When the (0 1 0) surface of LuRuB4 (space group No. 55) (17.1 Å thin film) is calculated with PBE, the work function is 4.47 eV.
When the (110) surface of ScVGe4 (space group F222) (8.7 Å film) is calculated with PBEsol, the work function is 4.11 eV.
We ran rev-vdW-DF2 on GeBiSbTe4 (space group No. 160) and found that its volume is 31.9 Å³ per atom.
We ran PBEsol on the (0 1 0) surface of Cs2HfS3 (space group No. 11) (5.8 Å thin film) and found that its ionization energy is 4.22 eV.
When RuIr2NiSi8 (space group No. 10) is calculated with PBEsol (remark: doubtful: it includes the strain energy of another functional's geometry), the formation energy is -0.48 eV per atom.
Experiment gives MgCu2 (Fd-3m) a volume of 14.42 Å³/atom (diffraction). We ran PBEsol on MgCu2 (space group No. 141) and found that its volume is 13.9 Å³ per atom.
When a (100) film of TiPt (thickness ≈ 9 Å, Pd substituted for the outermost Pt) is calculated with PBE, the work function is 4.25 eV.
When a sheet of In2TeS is calculated with WC, the calculated band gap is 1.33 eV.
Experimentally, GeSe (Pnma) has a band gap of 1.0 eV (single crystal, optical absorption). When GeSe (space group No. 139) is calculated with LDA, the calculated band gap is 0.00 eV.
When HgTe (F-43m) is measured, the electron affinity is 5.5 eV. We ran PBE+D3(BJ) on the (10-10) surface of cinnabar HgTe (14.3 Å thin film) and found that its electron affinity is 4.49 eV.
We ran r2SCAN+rVV10 on N substituting for O in Li8HfO6 (space group R-3) (8.33% N) and found that its calculated widest gap near the Fermi level is 3.501 eV and its calculated gap between filled and empty levels is 1.314 eV.
When a (100) film of GaAlN2 (about 10 Å thick ({11-20} on the underlying hexagonal axes), with Sc for the outermost Al) is calculated with PBE, the electron affinity is 2.29 eV.
When neutral interstitial Cu (Cu_i) in zinc-blende InAs (space group No. 216) (In-rich environment, 32 atoms per supercell) is calculated with r2SCAN+D4 (remark: doubtful), the formation energy is 1.58 eV.
We ran PBEsol on La2H5 (space group No. 141) and found that its lattice constant a is 5.503 Å and its lattice constant c is 11.23 Å.
We ran PET-MAD-S 1.6 (machine-learned potential) on the (1 0 0) surface of TaNbN (space group No. 129) (6.3 Å thin film) and found that its surface energy is 2.87 J/m².
When zinc-blende GaSb (space group No. 216) is calculated with r2SCAN+D4, the volume is 28.4 Å³ per atom.
We ran rev-vdW-DF2 on a (001) film of NiAs2 (around 9 Å in thickness) and found that its work function is 5.03 eV.
When a neutral missing F atom (VF) (site 2 of 3) in InBF4 (space group No. 62) (cell size N_atoms = 24) is calculated with revTPSS, the calculated widest gap near the Fermi level is 2.068 eV and the calculated gap between filled and empty levels is 0.976 eV.
We ran PBEsol on the (10-10) surface of anti-CdI2-type Ag2F (10.2 Å thin film) and found that its surface energy is 0.70 J/m².
We ran PBE on NaNbSeS (space group No. 187) and found that its calculated band gap is 0.64 eV.
When a neutral missing Al atom (VAl) in BAlPSb (space group No. 25) (32-atom supercell, elemental reference states) is calculated with r²SCAN (remark: doubtful: it includes the strain energy of another functional's geometry), the formation energy is -1.23 eV.
We ran PBE on a neutral O vacancy (site 4 of 4) in ScNbO4 (space group Pmc21) (24-atom cell, from the pure elements) and found that its formation energy is 4.93 eV.
We ran LDA on a neutral missing Zr atom (VZr) (next to 3 C) in Hf3Zr3C2N2 (space group No. 1) (cell size N_atoms = 30) and found that its mean outward shift of the defect site's first shell of neighbours is 0.062 Å and its largest shift of a host atom is 0.070 Å.
When the (11-20) surface of GaAl2P3 (space group No. 156) (7.7 Å thin film) is calculated with PBEsol, the mean distance to the nearest neighbour is 2.333 Å, the distance between the film's outermost nuclei is 6.223 Å and the shortest distance between two atoms is 2.318 Å.